[HSE06 hybrid DFT] Rb2W2O7 [Pbam]: calculated least direct gap = 4.21 eV, calculated band gap with spin-orbit coupling = 3.33 eV, calculated least direct gap with spin-orbit coupling = 4.12 eV
[r2SCAN+U] NiAl2GeO6 [#146]: calculated least direct gap = 4.43 eV
[HSE06 hybrid DFT] RbDy(CO3)2 [C2/c] (remark: 4f levels left out): calculated least direct gap = 6.29 eV
[HSE06 hybrid DFT] InS (indium monosulfide) [#166]: calculated least direct gap = 1.38 eV, calculated band gap with spin-orbit coupling = 0.69 eV [measured: InS (orthorhombic, Pnnm): smallest direct gap = 2.58 eV (single crystal, 10 K, optical absorption); InS (β, orthorhombic, Pnnm): band gap = 2.07 eV (indirect)]